Simulation summary

Task: estimate the PBEsol result for MgS (magnesium sulfide) (R3m).
Answer: mean clamped-ion dielectric constant 4.141, static refractive index n(0) averaged over directions 2.035 and birefringence Δn (n_e − n_o) 0.018
Experiment gives MgS (Fm-3m) a refractive index of 2.271 (at 589 nm, 298 K). Experiment gives MgS (rock-salt, Fm-3m) an electronic permittivity of 5.11.

Task: estimate the r2SCAN result for gahnite (zinc aluminate) (-1.5% strain applied along the [110] axis).
Answer: mean atomic volume 9.3 A^3/atom
When unstrained ZnAl2O4 (Fd-3m) is measured, the volume is 9.46 Å³/atom (diffraction).

Task: estimate the PET-OMat-S (machine-learned potential) result for BeCu2Cl4 (I-42m) (pressure: 16 GPa).
Answer: mean atomic volume 15.5 A^3/atom

Q: What does SevenNet-0+D3(BJ) (machine-learned potential) give for LaScO3 (P63/mmc)?
A: The heat of formation is -3.59 eV per atom.

Q: What does r2SCAN give for PtIr3 (Cmmm)?
A: The mean atomic volume is 14.5 A^3/atom.

Q: What does GFN1-xTB (tight binding) give for Ga2AlBP4 (P3m1) (-1.5% isotropic strain within the (10-10) plane) (remark: without LO-TO splitting)?
A: The maximum zone-center phonon frequency (no LO-TO splitting) is 665 cm^-1.

Q: What does PBEsol give for Sc3Se2SF3 (R32)?
A: The θ_D from elastic constants is 406.4 K.

Task: estimate the HSE06 result for TiFeO3 (Amm2).
Answer: mean atomic volume 11.8 A^3/atom
Experiment gives TiFeO3 (R-3) a volume of 10.53 Å³/atom (diffraction).

Task: estimate the HSE06 result for MgCoGe (P4/nmm) (-0.75% isotropic strain within the (001) plane).
Answer: electronic DOS in a window of about ±0.2 eV centered on the Fermi energy 0.295 states/eV per atom, elastic strain energy 1.265 meV per atom and average in-plane stress (tensile positive) -1.742 GPa

Task: estimate the HSE06 result for Lu3HfPd4 (Cm).
Answer: mean atomic volume 20.5 A^3/atom

Task: estimate the HISS result for stannite Cu2HgGeTe4 (I-42m).
Answer: computed VBM–CBM gap 0.76 eV

Q: What does r2SCAN give for Mg3PCl3 (Pm)?
A: The crystal density is 1.826 g cm⁻³, the average distance from each atom to its closest neighbor is 2.426 Å, the unit-cell edge length a is 6.589 Å, the lattice parameter b is 4.185 Å, the c-axis lattice parameter is 6.936 Å and the cell angle beta (conventional cell) is 90.96 degrees.

Q: What does PBEsol give for Ti4NiAl (I422)?
A: The C33 is 168.6 GPa, the C44 is 16.48 GPa, the free-carrier plasma energy averaged over all directions is 2.283 eV, the intraband plasma energy for polarisation parallel to the basal plane is 1.777 eV, the Drude plasma frequency for light polarized along c is 3.052 eV and the ρ × λ (directional average) is 14.82 10⁻¹⁶ Ω m².

Q: What does r²SCAN-L give for Cd4Be2STe5 (P3m1)?
A: The hole effective mass (harmonic mean over directions) is 0.315 m_e.

Q: What does PBEsol+DMFT give for CoPt2Ni (C2/m)?
A: The maximum long-time d-shell magnetic moment in the paramagnetic phase is 1.589 Bohr magnetons, the largest instantaneous d-shell magnetic moment is 1.915 Bohr magnetons and the quasiparticle mass renormalization is 3.079.

Q: What does rVV10 give for Sb8Te5S7 (Pm)?
A: The heat of formation is -0.23 eV per atom.